Calculated properties

At the DFT (r2SCAN) level, triclinic Mo3Sr2K2O12 (space group P1, no. 1) (no spin) shows a formation energy of -2.53 eV per atom.

According to DFT (r2SCAN), tetragonal Al4PtRh2Ru (space group P4/mmm, no. 123) has a formation energy of -1.07 eV per atom.

At the r2SCAN+rVV10 level, monoclinic MoYBO6 (space group P2_1, no. 4) shows a formation energy of -2.83 eV per atom.

At the DFT (r2SCAN) level, monoclinic H2SO4 (space group C2/c, no. 15) shows a formation energy of -1.19 eV per atom. Experiment gives H2SO4 (phase not stated) a formation enthalpy of -193.1 kcal/mol (from rhombic sulfur and gaseous elements).

At the DFT (r2SCAN) level, TlCl (space group Cmcm) shows a formation energy of -1.18 eV per atom. As measured, TlCl (Pm-3m) has a formation enthalpy of -204.1 kJ/mol (298 K).

At the DFT (r2SCAN) level, trigonal EuGeSbO6 (space group P312, no. 149) shows a formation energy of -2.16 eV per atom.

According to r2SCAN+rVV10, tetragonal PdFr2Br4 (space group P4_2/mnm, no. 136) has a formation energy of -1.32 eV per atom.

At the DFT (r2SCAN) level, orthorhombic Pt2MgAgO6 (space group Cmmm, no. 65) shows a formation energy of -0.99 eV per atom.

At the DFT (PBE) level, YZn3 (space group Pnma) shows a formation energy of -0.38 eV per atom. Experiment gives it a formation enthalpy of -160 kJ/mol (give or take 0.02, extrapolated from higher temperatures, at 298 K, from the vapour pressure of zinc).

At the DFT (r2SCAN) level, rhombohedral VKO2 (space group R-3m, no. 166) shows a formation energy of -2.27 eV per atom.

According to r2SCAN+U, monoclinic TcNiAc2O6 (space group P2_1/c, no. 14) has a formation energy of -2.75 eV per atom.

According to r2SCAN+rVV10, triclinic MoKCl4 (space group P-1, no. 2) has a formation energy of -1.61 eV per atom.